Compound; Space group; System; Theory; Remark; Result; lab value
tetragonal tungsten(VI) oxide; P4/ncc; -2% biaxial strain in the (001) plane; PBEsol; -; volume 13.1 Å³/atom; unstrained WO3 (P4/ncc): volume = 13.74 Å³/atom (diffraction)
rhombohedral InScCs₂Br₆; R3̄; -; r²SCAN; without LO-TO splitting; top optical phonon 223 cm-1; -
trigonal Al₂InScO₆; P3̄m1; -; r²SCAN; without LO-TO splitting; top optical phonon 799 cm-1; -
wurtzite aluminum arsenide; -; +2.4% uniaxial strain along [0001]; QSGW; -; theoretical smallest direct gap 3.085 eV; unstrained AlAs (F-43m): smallest direct gap = 3.13 eV
NbNiSn; F-43m; at 3 GPa; PBEsol; -; "density of states within about 0.2 eV of the Fermi level 1.209 states/eV per atom; mean Fermi velocity 2.339 10⁵ m/s"; -
Sn2GeSi5; P3m1; +1.6% biaxial strain in the (0001) plane; r²SCAN; -; "lattice constant a 4.116 Å; lattice constant c 13.37 Å; density 3.812 g/cm³; mean distance to the nearest neighbour 2.469 Å; shortest distance from Ge to its first shell of neighbours 2.420 Å; longest distance from Ge to its first shell of neighbours 2.496 Å"; -
tetragonal CuPdV₃; I4mm; -; PBEsol; -; bulk modulus 200 GPa; -
orthorhombic Al₂NiMn; Cmmm; -; r²SCAN; doubtful; highest zone-centre vibration of the computed cell 348.8 cm⁻¹; -